HSE06 predicts that the point defect $\mathrm{Au_{Ni}}$ in NiCo$_2$Rb$_2$S$_4$ [Fmmm] (1 in 4) has an a of 5.885 Å, a lattice parameter b of 10.10 Å, a c of 14.21 Å, an average bond length at the dopant site (4 nearest neighbors) of 2.454 Å and an atomic volume change ΔΩ/Ω$_0$ of 2.121 %.

B1WC predicts that ordered Zn$_{0.5}$Cd$_{0.5}$SnAs$_{1.5}$Sb$_{0.5}$ [P1] has a theoretical VBM–CBM gap of 0.39 eV.

r2SCAN+SOC predicts that silver fluoride(10$\bar{1}$0) surface [P6$_3$/mmc] (13.2 Å film) has a surface energy of 0.45 J m-2.

HSE06 gives the point defect $\mathrm{S_{C}}$ (next to 2 W) in WYC$_2$ [Pnma] (1 in 16) a substitutional energy of -1.07 eV.

HSE06 predicts that Mg$_6$STe$_3$Se$_2$ [C2/m] has a Voigt–Reuss–Hill shear modulus of 36.71 GPa, a polycrystalline Young's modulus (Hill) of 90.45 GPa, an E$_{mix}$ (ref. Mg$_6$SSe$_5$ and Mg$_6$STe$_5$, both C2/m) of 19.72 meV/atom, a VRH Poisson's ratio of 0.232, a longitudinal sound velocity v$_l$ (polycrystalline) of 4.903 km s⁻¹ and a transverse wave speed c$_T$ in a polycrystalline solid of 2.896 km s⁻¹.

vdW-DF2 predicts that the point defect $\mathrm{As_{Se}}$ in Pb$_4$MgS$_4$Se [C2/m] (1 in 5) has a theoretical largest energy gap near the Fermi level of 0.656 eV and a theoretical HOMO-LUMO energy gap ΔE$_{HL}$ of 0.000 eV.

HISS gives yttrium(III) telluride(001) surface [Fddd] (12.9 Å film) a theoretical VBM–CBM gap of 2.04 eV.

HSE06 predicts that the neutral point defect $\mathrm{V_{Ag}}$ (5-fold site) in MnAg$_3$P$_2$O$_8$ [P$\bar{1}$] (42-atom cell, from the pure elements) has an energy of formation of 1.16 eV.

PBEsol gives AlRu$_4$Ta$_3$(11$\bar{2}$0) surface [R$\bar{3}$m] (6.6 Å film) a work function φ of 4.72 eV.

r2SCAN gives rock-salt thulium arsenide(110) surface (6.1 Å film) a work function φ of 4.08 eV.

HISS predicts that LaBa$_3$S$_4$(110) surface [P2/c] (11.1 Å film) has a theoretical VBM–CBM gap of 0.00 eV.

PET-OMAD-S (machine-learned potential) gives Ag2Cu3 [I4/mmm] a bulk modulus B$_0$ of 134 GPa.

LDA gives a (010) film of InAuZrTe3 (about 8 Å thick (on the ordered crystal's own axes), with Tl for the outermost In) a work function φ of 4.02 eV.

SevenNet-0 (machine-learned potential) gives Pt$_5$NiFe [Imm2] an atomic volume of 14.3 Å³ per atom.

r2SCAN gives Hf2TiNi [P4/mmm] an atomic volume of 17.6 Å³ per atom.

r2SCAN gives a neutral Nb vacancy in YNbNi2Sn2 [R3m] (24-atom cell) an average displacement of first-nearest-neighbor atoms away from the defect site of -0.382 Å and a largest displacement magnitude among host-lattice atoms of 1.657 Å.

r2SCAN gives ordered Ta$_{0.25}$Nb$_{0.75}$NO [Cm] an atomic volume of 13.5 Å³ per atom.

r2SCAN+SOC gives the (110) surface of W5Ag2 [C2/m] (13.1 Å film) a work function φ of 4.57 eV.

r2SCAN+rVV10 gives a sheet of α-tin monoxide [P4/nmm] (1 layer) a conduction band minimum below the vacuum level of 2.45 eV. In the lab, SnO (P4/nmm) shows an electron affinity of 3.8 eV (printed film about 4 nm thick, UPS).

HISS gives the (10-10) surface of RhIn2 [P-62m] (6.4 Å film) (remark: doubtful: it includes the strain energy of another functional's geometry) a surface energy of 1.18 J m-2.

MACE-MPA-0 (machine-learned potential) gives quartz-type germanium dioxide an atomic volume of 14.4 Å³ per atom. Experimentally, it has a volume of 13.53 Å³/atom (diffraction).

r2SCAN predicts that Be substituting for Cu in Cu [Fm-3m] (6.25% Be) has an a of 3.558 Å, an average bond length at the dopant site (12 nearest neighbors) of 2.488 Å and an atomic volume change ΔΩ/Ω$_0$ of -1.502 %.

PBEsol gives GaAlTe$_5$ [I$\bar{4}$] a static relative permittivity of 23.1.

HSE06 predicts that InZr$_4$C$_2$S(11$\bar{2}$0) surface [P$\bar{6}$m2] (8.4 Å film) has a theoretical VBM–CBM gap of 0.00 eV.

HSE06 predicts that ordered Ba$_2$Mg$_{0.5}$Zn$_{0.5}$Bi$_2$ [I222] has an enthalpy of formation of -0.95 eV atom⁻¹.

r2SCAN+SOC predicts that Nb$_2$Ta(001) surface [I4/mmm] (19.7 Å film) has a near-Fermi-level density of states (DOS, window half-width ≈ 0.2 eV) of 1.185 states/eV per atom.

PET-OMAD-S (machine-learned potential) predicts that a neutral S vacancy in Cd4SSe3 [C2/m] (32-atom cell, from the pure elements) has an energy of formation of 1.84 eV.

r2SCAN+SOC gives the neutral point defect $\mathrm{V_{Zn}}$ in ZnPdRh$_2$Sc$_4$ [R$\bar{3}$m] (32-atom cell, from the pure elements) (remark: doubtful: it includes the strain energy of another functional's geometry) an energy of formation of 0.77 eV.

r2SCAN predicts that ZrGa2Al3 [C2/c] has an a of 5.603 Å, a lattice parameter b of 9.300 Å, a c of 7.800 Å, a density of 5.092 g/cc, an average nearest-neighbour interatomic distance of 2.665 Å and a ∠(a, c) of the conventional cell of 90.43 deg.

PBEsol gives Rh$_3$Ru(100) surface [I4/mmm] (5.7 Å film) a work function φ of 5.05 eV.

r2SCAN gives Nb$_5$Ta$_4$Hf [P4/mmm] a near-Fermi-level density of states (DOS, window half-width ≈ 0.2 eV) of 1.407 states/eV per atom.

r2SCAN gives cubic magnesium silicide a Voigt–Reuss–Hill shear modulus of 51.70 GPa, a polycrystalline Young's modulus (Hill) of 120.1 GPa, an elastic tensor component C$_{11}$ of 129.5 GPa, an elastic tensor component C$_{12}$ of 23.94 GPa, an elastic tensor component C$_{44}$ of 51.00 GPa and a VRH Poisson's ratio of 0.161. When Mg2Si (Fm-3m) is measured, the shear modulus is 47.6 GPa (single crystal, isotropic average of measured single-crystal elastic constants), the Young's modulus is 117 GPa, the C11 is 121 GPa (300 K), the C12 is 22 GPa (300 K), the C44 is 46.4 GPa (single crystal, 298 K, adiabatic) and the Poisson's ratio is 0.18.